DFT results

* hexagonal YbZnSn(10-10) surface [P63mc], 15.9 Å thick: HSE06 calculated band gap 0.00 eV [observed: bulk YbZnSn (P63mc): band gap = 0 eV (metallic, no gap)]
* CaMg5Sn6 [C2/m]: HSE06 calculated band gap 0.00 eV
* tetragonal CaIr2In7(100) surface [I4/mmm], 4.6 Å thick: r²SCAN calculated band gap 0.00 eV
* monoclinic YSc2N3(100) surface [P21/m], 16.9 Å thick: HISS calculated band gap 1.03 eV
* cubic Cr4Fe8AlGa3 [P-43m]: optPBE-vdW (remark: doubtful) calculated band gap 0.00 eV
* tetragonal SrRuZnP [P4/nmm]: HSE06 calculated band gap 0.00 eV
* FrInO2 [I-42d], (110) surface, 20.2 Å film: HISS calculated band gap 3.51 eV
* IrInO4 [P2/c], (001) surface, 7.9 Å film: PBEsol calculated band gap 0.00 eV
* cubic strontium polonide(001) surface [Fm-3m], 16.9 Å thick: HSE06 calculated band gap 2.38 eV
* ZrPtSi2 [Cmcm], (001) surface, 3.9 Å film: HISS calculated band gap 0.00 eV
* Cu3Au5In [Cm]: r²SCAN calculated band gap 0.00 eV
* GaVO4 [Cmcm], (110) surface, 4.6 Å film: HSE03 calculated band gap 3.76 eV
* monoclinic Rh4CuNiAl6 [C2/m]: HSE06 calculated band gap 0.00 eV
* tetragonal Y4RuNi3(110) surface [P4/mmm], 7.1 Å thick: r²SCAN+rVV10 calculated band gap 0.00 eV
* cubic Hf6In2N [Fm-3m]: HSE06 calculated band gap 0.00 eV
* hexagonal Pd6Ge2Sb(10-10) surface [P-62m], 18.5 Å thick: HSE06 calculated band gap 0.00 eV
* orthorhombic CaRhBi(100) surface [Pnma], 3.6 Å thick: HSEsol calculated band gap 0.46 eV
* tetragonal W2Rh3Zn(110) surface [P4/mmm], 3.9 Å thick: HSE06 calculated band gap 0.00 eV
* RhGeTe [Pbca], (010) surface, 9.6 Å film: HSE06 calculated band gap 0.00 eV
* cubic Mg2AuAg(110) surface [Fm-3m], 13.9 Å thick: LDA calculated band gap 0.00 eV
* hexagonal ScPd2Ga(11-20) surface [P63/mmc], 10.6 Å thick: r²SCAN calculated band gap 0.00 eV
* monoclinic Nb6Mo [C2/m]: SOGGA calculated band gap 0.00 eV
* tetragonal magnesium telluride [P42/mnm]: HSE06 calculated band gap 3.28 eV [observed: MgTe (F-43m): band gap = 3.5 eV (quoted in the Experimental column of Table 1)]
* orthorhombic TiCo5 [Cmmm]: optB88-vdW calculated band gap 0.00 eV